Calculated properties

* LaSrBa₂O₄ (space group C2/m, monoclinic): r²SCAN formation enthalpy -2.9 eV atom⁻¹
* GaCdInF₆ (space group P312, trigonal), under biaxial strain of +1.2% in the (0001) plane: PET-MAD-S 1.6 (machine-learned potential) strain-induced change in total energy 1.273 meV atom⁻¹, avg. in-plane stress (+ = tension) 0.964 GPa
* CoTiGe (space group P-62m, hexagonal), under biaxial strain of +3.6% in the (0001) plane: HSE06 (remark: without LO-TO splitting) highest optical phonon frequency at Γ 315 cm-1
* SnAuHf₆ (space group Pm-3, cubic): optB88-vdW calculated bandgap 0.0 eV
* Al₂SrBa₂As₄ (space group C2/m, monoclinic): PBEsol bulk modulus K 42 GPa
* elpasolite CLYC: HSE06 calculated bandgap 6.4 eV; vs measured: band gap = 7.5 eV (estimate from optical spectroscopy)
* ordered Ga₀.₈Al₀.₂P₀.₂As₀.₈ (space group R3m, rhombohedral), under biaxial strain of -2.25% in the (0001) plane: HSEsol calculated bandgap 1.7 eV
* Y₂LaC₃O₉F₃ (space group Amm2, orthorhombic): PBEsol maximum zone-centre vibrational frequency of the computational cell 1473 cm-1
* Hf3Ru2Co (space group P4/mmm): r²SCAN (remark: without LO-TO splitting) highest optical phonon frequency at Γ 215 cm-1
* V₂Ta₃ (space group I4/mmm, tetragonal): PBEsol bulk modulus K 202 GPa
* 3R-silver indium oxide: PBEsol on HSE06 bands + spin-orbit coupling basal-plane hole mobility at room temperature 17.27 cm2/V·s, c-axis hole mobility at room temperature 13.37 cm2/V·s, hole mobility along the stress direction at room temperature 17.27 cm2/V·s, average hole mobility perpendicular to the stress at room temperature 15.32 cm2/V·s
* magnesium metavanadate (space group C2/m, monoclinic), under biaxial strain of -1.6% in the (010) plane: PBEsol calculated bandgap 2.6 eV
* ordered CaMg₀.₅Cd₀.₅O₂ (space group Cmmm, orthorhombic): PBEsol+D3 (remark: doubtful: it includes the strain energy of another functional's geometry) mixing energy relative to Mg₃CdO₄ and Ca₃CdO₄ in the Cmmm structure 38.24 meV atom⁻¹
* PtAg₃ (space group I4/mmm, tetragonal): PET-MAD-S 1.6 (machine-learned potential) bulk modulus K 113 GPa
* La₂Mg₃Sr (space group P4/mmm, tetragonal): r²SCAN density of states within about 0.2 eV of the Fermi energy 0.865 states/eV per atom, orientationally averaged unscreened plasma frequency 2.687 eV, intraband plasma energy for polarisation parallel to the basal plane 2.827 eV, c-axis unscreened plasma energy 2.383 eV, ⟨ρλ⟩ (orientational average) 24.88 10⁻¹⁶ Ω m², ρλ perpendicular to the c-axis 23.09 10⁻¹⁶ Ω m²
* RbPSSe₂ (space group Immm, orthorhombic): r²SCAN formation enthalpy -0.7 eV atom⁻¹